Crystal; Space group; System; Functional; Remark; Result; measured
CoFeSi; Pnma, orthorhombic; (010) plane strained biaxially by +2.4%, remaining dimensions unchanged; r²SCAN; -; magnetic moment 1.01 μ_B/atom; -
KH2PO3S; Cm, monoclinic; -; vdW-DF; -; effective mass of electrons 0.48 mₑ; -
Ba2TeSe; P4/mmm, tetragonal; -; r²SCAN; -; "unit-cell parameter a 5.824 angstrom; unit cell dimension c 4.125 angstrom; density 5.712 g/cc; ⟨dNN⟩ 3.568 angstrom"; -
tetragonal PtS; -; (001) plane strained biaxially by +1.5%, remaining dimensions unchanged; LDA; -; "E_strain 7.016 meV per atom; average of the two in-plane principal stresses (tension taken as positive) 3.994 GPa"; -
AuCuRb2Cl2Br4; I4/mmm, tetragonal; external pressure of 1.5 GPa; WC; -; computed lowest direct bandgap 0.598 eV; -
Cr3V3Ge2; Pmm2, orthorhombic; -; MACE-MPA-0 (machine-learned potential); -; volume per atom 12.5 Å^3/atom; -
Mn2NpSi2; I4/mmm, tetragonal; -; GGA-PBEsol; -; magnetic moment 1.37 μ_B/atom; -
InB3PBi3; Pmm2; -; r²SCAN; doubtful: the result may have an error that comes from the set-up or the analysis; average distance from the B site to the atoms in its nearest-neighbour shell 2.148 angstrom; -
NbFe2Co8; C2/m; -; r²SCAN; -; "density of states within about 0.4 eV of the Fermi energy 0.829 states/eV per atom; spin polarization ratio near the Fermi energy -46.87 %; largest atomic spin magnetic moment 2.790 μB"; -
BiMn2Na3O6; C2, monoclinic; (001)-plane biaxial strain: +1.5%; mBJ; -; largest atomic spin magnetic moment 3.574 μB; -
TlSbSeTe; R3m, rhombohedral; -; PET-OMAD-S (machine-learned potential); without LO-TO splitting; highest phonon wavenumber at q = 0 (without LO–TO splitting) 148 cm-1; -
Zn2MnSrBaAs2O2; I4mm, tetragonal; (001)-plane biaxial strain: -0.5%; BEEF-vdW; doubtful: the average over energy may be far from the value at the Fermi level itself, and can even change the other way; "density of states within about 0.2 eV of the Fermi energy 0.258 states/eV per atom; spin polarization ratio near the Fermi energy -66.77 %"; -
GeF4; I-43m, cubic; external pressure of 3 GPa; r2SCAN+D3(BJ); doubtful: two programs disagree under rev-vdW-DF2; volume per atom 12.9 Å^3/atom; GeF4 (I-43m) at ambient pressure: volume 16.50 Å³/atom (diffraction)
SnNiFe; F-43m, cubic; -; MS-PBEl; -; heat of formation -0.02 eV per atom; -
USi3; Pm-3m, cubic; -; rVV10; -; "single-crystal elastic constant C44 109.7 GPa; νH 0.195; aggregate compressional wave velocity VP 5.563 km/s; speed of sound (shear waves, polycrystal) 3.426 km/s; θD from elastic constants 440.8 K"; -
AgNi2Sb; P4/mmm, tetragonal; -; LDA; -; "density of states within about 0.2 eV of the Fermi energy 0.711 states/eV per atom; mean Fermi velocity ⟨vF⟩ 4.183 10⁵ m/s"; -
Cu2InAlO4; P2/m; +1% biaxial strain in the (100) plane; r²SCAN; doubtful; orientationally averaged effective hole mass (harmonic average) 1.202 mₑ; -
Al2CuO4; Fd-3m, cubic; uniaxially strained by +1% along [001]; GGA-PBEsol; -; volume per atom 9.4 Å^3/atom; unstrained Al2CuO4 (Fd-3m): volume 9.33 Å³/atom (diffraction)
Au2Pd6V; C2/m, monoclinic; shear strain of +1.5% between the [001] and [010] directions; GGA-PBEsol; -; magnetic moment 0.09 μ_B/atom; -
InAlCu10; P-62m, hexagonal; (0001) plane strained biaxially by +2%, remaining dimensions unchanged; optB88-vdW; -; density of states within about 0.4 eV of the Fermi energy 0.291 states/eV per atom; -
Fe13Ni; Amm2; -; GGA-PBEsol; doubtful; "unit-cell parameter a 3.878 angstrom; cell parameter along the b axis 2.421 angstrom; unit cell dimension c 29.75 angstrom; density 9.331 g/cc; ⟨dNN⟩ 2.389 angstrom; minimum first-shell distance around Fe 2.377 angstrom"; -
LiSb3O4Br2; Amm2; -; r2SCAN+D4; -; heat of formation -1.47 eV per atom; -
GeSi6C; Amm2, orthorhombic; -; optB86b-vdW; -; density of states within about 0.2 eV of the Fermi energy 0.091 states/eV per atom; -
Rh5Fe; P4/mmm; -; WC; not the ground state; magnetic moment 0.39 μ_B/atom; -
Pt3Mn2; I4/mmm, tetragonal; -; MACE-MPA-0 (machine-learned potential); "not the ground state; without LO-TO splitting"; highest phonon wavenumber at q = 0 (without LO–TO splitting) 241 cm-1; -
Cu2O; P4_2/mnm, tetragonal; -; r²SCAN; -; density of states within about 0.2 eV of the Fermi energy 0.094 states/eV per atom; -
HfTa2N; P4/nmm; -; HSE12s+SOC; -; density of states within about 0.2 eV of the Fermi energy 0.472 states/eV per atom; -
ScGe2; Cmcm, orthorhombic; (001)-plane biaxial strain: -2.4%; rev-vdW-DF2; -; density of states within about 0.2 eV of the Fermi energy 0.380 states/eV per atom; -
GaYBr6; Fm-3m, cubic; -; GGA-PBEsol; -; "Hill-averaged shear modulus GH 16.67 GPa; Young's modulus E in the Hill approximation 43.11 GPa; single-crystal elastic constant C11 80.69 GPa; single-crystal elastic constant C12 11.83 GPa; single-crystal elastic constant C44 9.77 GPa"; -
CsAu2PO4; I-42m; -; r²SCAN; -; volume per atom 16.0 Å^3/atom; -
InSc2Se; P6_3/mmc, hexagonal; -; r2SCAN+rVV10; -; heat of formation -1.16 eV per atom; -
CaH2; Fm-3m, cubic; initially fluorite-type; r²SCAN; -; "density 1.755 g/cc; ⟨dNN⟩ 2.347 angstrom; unit-cell parameter a 5.421 angstrom; shortest interatomic distance involving Ca 2.347 angstrom"; CaH2 (orthorhombic, Pnma): density 1.902 g/cm³